Simulation summary

Re₂MnO₈ (P-3m1), under biaxial strain of +1% in the (0001) plane / CAM-B3LYP (remark: not the ground state) / net spin moment: 0.45 μ_B/atom
MoMn₂N (R-3m) / DFT (PBEsol) (remark: not the ground state) / net spin moment: 0.71 μ_B/atom
Ni₈Co₄Fe (C2/m), at p = 8 GPa / DFT (PBEsol) / net spin moment: 1.08 μ_B/atom
VF₄ (P2₁/c), ferromagnetic / vdW-DF-cx / net spin moment: 0.20 μ_B/atom
Co3Ni4 (R3), +4.5% shear strain between [1-100] and [0001] / DFT (PBEsol) / net spin moment: 1.04 μ_B/atom
PuNTe (P4/nmm), +3% biaxial strain in the (001) plane, other dimensions held / r2SCAN meta-GGA / net spin moment: 1.15 μ_B/atom
Sr2CaRuO6 (I4/m), -2.4% biaxial strain in the (001) plane, other dimensions held / r2SCAN meta-GGA / net spin moment: 0.20 μ_B/atom
Pd₂Co (Immm), under biaxial strain of +2.25% in the (001) plane / r2SCAN meta-GGA / net spin moment: 0.91 μ_B/atom
FeSCl₇ (P1) / DFT-LDA / net spin moment: 0.56 μ_B/atom
VGdO₄ (I4₁/amd), uniaxial strain ε = -0.8% along [001] / MVS / net spin moment: 1.17 μ_B/atom
Co4Cu (I4/m) / r2SCAN meta-GGA / net spin moment: 1.47 μ_B/atom
Cu₃Pd₂Ni₂Re (P4mm) / WC / net spin moment: 0.20 μ_B/atom
PuSb (Fm-3m) / DFT (PBEsol) / net spin moment: 2.50 μ_B/atom [experiment: saturation moment per atom 0.34 μB (single crystal, 5 K, SQUID magnetization)]
CoLiNaS₂ (Cm) / B3PW91 / net spin moment: 0.00 μ_B/atom
PtCo₂FeN (P4/mmm), under biaxial strain of -2% in the (001) plane / r2SCAN-L / net spin moment: 1.22 μ_B/atom
ZnSc₂GdN (P4/mmm), at p = 10 GPa / DFT (PBEsol) / net spin moment: 1.48 μ_B/atom